Cd2Zn2S3Se (#35) (uniaxial [010] strain of +3.6%) was studied in r2SCAN, where its E_strain equals 5.856 meV/atom and its stress along the uniaxial loading direction (positive for tension) equals 2.236 GPa.

Ru2Ni (#164) (+1.6% equibiaxial strain in (0001)) was studied in TM, where its volume equals 13.0 Å³/atom.

Within r2SCAN, zinc blende cadmium telluride (#216) (uniaxial [001] strain of +1%) is found to have an E_strain of 0.213 meV/atom and a stress along the uniaxial loading direction (positive for tension) of 0.245 GPa.

CdB2SiO6 (R-3) was studied in GAM, where its harmonic mean of the directional hole effective masses equals 1.868 m₀.

GaIn4N5 (#119) was studied in PET-MAD-S 1.6 (machine-learned potential), where its volume equals 14.7 Å³/atom.

GeSn2Se2Te (#156) was studied in r2SCAN, where its calculated lowest direct bandgap equals 0.457 eV.

Within PBEsol, TaVIr2O8 (#71) (+1% biaxial strain in (001), no Poisson relaxation) is found to have a lowest optical-branch frequency at the BZ center (negative for an imaginary mode) of 50.99 1/cm.

Within PET-OMAD-S (machine-learned potential), Ge3Si2 (#166) (+1.5% equibiaxial strain in (0001)) (remark: without LO-TO splitting) is found to have a highest phonon wavenumber at q = 0 (without LO–TO splitting) of 455 1/cm.

Within r2SCAN, Sn2Si7Ge (Cm) is found to have an average distance between Si and its 4 nearest neighbours of 2.439 Å and an average distance between Ge and its 4 nearest neighbours of 2.426 Å.

rock-salt MgSe (Fm-3m) was studied in AM05 (remark: doubtful: it includes the strain energy of another functional's geometry), where its E − E(NiAs-type) equals -7.07 meV/atom.

tungsten disulfide (#194) (in the unit cell of WSe2) was studied in DD-PBE0, where its calculated energy gap equals 0.96 eV. Experimentally, unstrained WS2 (layer-type, P63/mmc) has a band gap of 1.35 eV.

Cd3ZnS2Se2 (#160) was studied in r2SCAN, where its volume equals 25.5 Å³/atom.

Within revTPSS, Li2TaNbO6 (Amm2) is found to have a harmonic mean of the directional hole effective masses of 3.062 m₀.

Within mBEEF, Hf2GeSb3 (P-4m2) is found to have a DOS near EF (about ±0.2 eV) of 0.336 states/eV per atom.

Within rVV10, ZnS2C2O6F6 (#148) is found to have a formation enthalpy of -1.48 eV/atom.

Within PBEsol, ScIn2AlO6 (#12) is found to have a volume of 11.0 Å³/atom.

Within PBEsol, LuSc3O6 (R-3) (remark: without LO-TO splitting) is found to have a highest phonon wavenumber at q = 0 (without LO–TO splitting) of 637 1/cm.

MgHf2Rh (#99) (at 6 gigapascals) was studied in HSE06, where its lowest optical-branch frequency at the BZ center (negative for an imaginary mode) equals 124.9 1/cm.

WVTiC3 (#174) was studied in PBEsol (remark: without LO-TO splitting), where its highest phonon wavenumber at q = 0 (without LO–TO splitting) equals 668 1/cm.

Ca2SnO4 (Pbam) was studied in rigid-ion Morse (force field), where its volume equals 13.2 Å³/atom. Experimentally, it has a volume of 13.02 Å³/atom (diffraction).

HgF (I4/mmm) (at 8 GPa) was studied in rVV10 (remark: without LO-TO splitting), where its highest phonon wavenumber at q = 0 (without LO–TO splitting) equals 316 1/cm.

Within LDA, GaBNAs (#187) (+0.5% equibiaxial strain in (0001)) is found to have a volume of 15.6 Å³/atom.

Within PBEsol, φ-AgIn2 (#140) is found to have a volume of 21.8 Å³/atom. Experiment gives AgIn2 (I4/mcm) a volume of 22.17 Å³/atom (diffraction).

Sr2AuO4 (#139) was studied in HISS (remark: without LO-TO splitting), where its highest phonon wavenumber at q = 0 (without LO–TO splitting) equals 666 1/cm.

Within WC, Ga3Al3Sb5As (#156) (remark: doubtful: it includes the strain energy of another functional's geometry) is found to have a formation enthalpy of -0.16 eV/atom.

Within r2SCAN+rVV10, LiGeP (R3m) is found to have a formation enthalpy of -0.37 eV/atom.

Within r2SCAN-L, InAlN2 (#26) (-0.8% equibiaxial strain in (010)) is found to have a volume of 12.7 Å³/atom.

Ga2Al2PSb3 (#8) was studied in PBEsol, where its harmonic mean of the directional hole effective masses equals 0.135 m₀.

Within HSE06, La2CoSi (#160) is found to have a formation enthalpy of -0.37 eV/atom.

LaIrGa5 (#123) was studied in HSE03, where its calculated energy gap equals 0.00 eV.

YTaN2O (#46) was studied in MACE-MPA-0 (machine-learned potential), where its volume equals 12.7 Å³/atom.

RuAg (#156) was studied in r2SCAN-L (remark: doubtful: it includes the strain energy of another functional's geometry), where its formation enthalpy equals 0.33 eV/atom.